{"compound": "Zr3Ir2PdGaAl2", "space_group": "Amm2", "method": "r2SCAN meta-GGA", "volume [Å³ per atom]": 17.3}
{"compound": "C18H10Cl2O2S2", "space_group": "P-1", "method": "rVV10", "volume [Å³ per atom]": 10.9, "experiment": "volume = 11.20 Å³/atom (130 K, diffraction)"}